## monoclinic At6Li3Lu (C2/m), wavelength: 193
HSE06 with independent particles results
linear absorption coefficient at a wavelength of 193 nm from HSE06 hybrid-functional bands: 100.29 per μm
electronic dielectric constant ε∞ (HSE06, IPA): 4.78
HSE06 Abbe number: 15.3

## rhombohedral CaO3Ti (R-3c), wavelength: 193
HSE06 with independent particles results
linear absorption coefficient at a wavelength of 193 nm from HSE06 hybrid-functional bands: 97.36 per μm
electronic dielectric constant ε∞ (HSE06, IPA): 4.61
HSE06 Abbe number: 21.6
lab value: CaO3Ti (Pnma): electronic permittivity 5.7 (single crystal, infrared reflectivity fit)

## MnPtO4 (P21212), wavelength: 193
HSE06 with independent particles results
linear absorption coefficient at a wavelength of 193 nm from HSE06 hybrid-functional bands: 111.68 per μm
electronic dielectric constant ε∞ (HSE06, IPA): 7.67

## monoclinic CaCoLaO6Pt (Pc), wavelength: 193
HSE06 with independent particles results
linear absorption coefficient at a wavelength of 193 nm from HSE06 hybrid-functional bands: 73.92 per μm
electronic dielectric constant ε∞ (HSE06, IPA): 5.96

## wolframite-type ScNbO4 (P2/c), wavelength: 193
HSE06 with independent particles results
linear absorption coefficient at a wavelength of 193 nm from HSE06 hybrid-functional bands: 65.45 per μm
electronic dielectric constant ε∞ (HSE06, IPA): 4.41
HSE06 Abbe number: 32.5

## orthorhombic FNb3O7 (Pmmn), wavelength: 193
HSE06 with independent particles results
linear absorption coefficient at a wavelength of 193 nm from HSE06 hybrid-functional bands: 69.71 per μm
electronic dielectric constant ε∞ (HSE06, IPA): 4.41
HSE06 Abbe number: 29.9

## orthorhombic FeO4SmSr (Aem2), wavelength: 193
HSE06 with independent particles results
linear absorption coefficient at a wavelength of 193 nm from HSE06 hybrid-functional bands: 44.29 per μm
electronic dielectric constant ε∞ (HSE06, IPA): 4.12
HSE06 Abbe number: 25.5

## tetragonal Nd2PbS4 (I-42d), wavelength: 193
HSE06 with independent particles results
linear absorption coefficient at a wavelength of 193 nm from HSE06 hybrid-functional bands: 157.01 per μm
electronic dielectric constant ε∞ (HSE06, IPA): 8.00
HSE06 Abbe number: 9.7

## rhombohedral AuO2Sc (R-3m), wavelength: 193
HSE06 with independent particles results
linear absorption coefficient at a wavelength of 193 nm from HSE06 hybrid-functional bands: 51.50 per μm
electronic dielectric constant ε∞ (HSE06, IPA): 5.63
HSE06 Abbe number: 8.8

## ZnS (P42/mnm), wavelength: 193
HSE06 with independent particles results
linear absorption coefficient at a wavelength of 193 nm from HSE06 hybrid-functional bands: 90.53 per μm
electronic dielectric constant ε∞ (HSE06, IPA): 4.75
HSE06 Abbe number: 20.1
lab value: ZnS (phase not stated): electronic permittivity 5.13 (single crystal, square of refractive index extrapolated to long wavelength, prism refraction)

## MgHgS2 (R-3m), wavelength: 193
HSE06 with independent particles results
linear absorption coefficient at a wavelength of 193 nm from HSE06 hybrid-functional bands: 63.10 per μm
electronic dielectric constant ε∞ (HSE06, IPA): 5.11
HSE06 Abbe number: 12.7

## monoclinic At6LuNa3 (C2/m), wavelength: 193
HSE06 with independent particles results
linear absorption coefficient at a wavelength of 193 nm from HSE06 hybrid-functional bands: 78.13 per μm
electronic dielectric constant ε∞ (HSE06, IPA): 4.08
HSE06 Abbe number: 16.0

## PbLa2S4 (I-42d), wavelength: 193
HSE06 with independent particles results
linear absorption coefficient at a wavelength of 193 nm from HSE06 hybrid-functional bands: 153.45 per μm
electronic dielectric constant ε∞ (HSE06, IPA): 7.63
HSE06 Abbe number: 10.3

## IrGaSi6 (R-3), wavelength: 193
HSE06 with independent particles results
linear absorption coefficient at a wavelength of 193 nm from HSE06 hybrid-functional bands: 188.82 per μm
electronic dielectric constant ε∞ (HSE06, IPA): 19.27

## monoclinic Fe2O3 (C2/m), wavelength: 193
HSE06 with independent particles results
linear absorption coefficient at a wavelength of 193 nm from HSE06 hybrid-functional bands: 77.38 per μm
electronic dielectric constant ε∞ (HSE06, IPA): 4.64
HSE06 Abbe number: 15.0
lab value: Fe2O3 (α, R-3c): electronic permittivity 6.7 (along c, 298 K, infrared-active phonon modes)

## monoclinic Al2As5CuGeSi (C2), wavelength: 193
HSE06 with independent particles results
linear absorption coefficient at a wavelength of 193 nm from HSE06 hybrid-functional bands: 171.47 per μm
electronic dielectric constant ε∞ (HSE06, IPA): 10.39